Calculated properties

* Ta6Al7 in R-3m, -3% uniaxial strain along [11-20]: PBEsol volume per atom 15.7 A^3/atom
* rhombohedral B2Al5As4Bi3 in R3m, pressure: 1 GPa: r2SCAN volume per atom 23.4 A^3/atom
* InGaNSb in P3m1, at 6 GPa: r2SCAN volume per atom 18.8 A^3/atom
* triclinic CH7F5N6O2S in P-1: r2SCAN+D3(BJ) volume per atom 9.5 A^3/atom; vs observed: volume = 10.11 Å³/atom (293 K, diffraction)
* Sn4Si9C in Cm, +0.8% uniaxial strain along [001]: PET-MAD-S 1.6 (machine-learned potential) volume per atom 21.8 A^3/atom
* cubic titanium(IV) oxide in Fm-3m: PBEsol volume per atom 9.1 A^3/atom; vs observed: TiO2 (P42/mnm): volume = 10.39 Å³/atom (diffraction)
* Pt4NiAg in P4/mmm, spins alternating (100) planes: PBEsol volume per atom 14.5 A^3/atom
* rhombohedral KLiNb2S6 in R3, (10-10) in-plane biaxial strain of +1%: r2SCAN volume per atom 26.3 A^3/atom
* Cs2ThI6 in Fm-3m: PET-OMat-S (machine-learned potential) volume per atom 52.6 A^3/atom
* hexagonal Ti2AlN in P6_3/mmc, +1.6% strain applied along the [0001] axis: PBEsol volume per atom 13.0 A^3/atom
* Tl2FeF5 in P4/mmm: HSE06 volume per atom 20.0 A^3/atom
* tetragonal V2FeNi3 in P4/mmm: PBEsol volume per atom 11.2 A^3/atom